First-principles data

Crystal, Symmetry, Method, Result, experiment
Sb3AlN3P, No. 156, DFT-LDA, computed energy band gap 0.00 eV, -
Cu2As, No. 225, HSE12, cell volume per atom 15.4 Å³/atom, Cu2As (P4/nmm): volume = 14.21 Å³/atom (diffraction)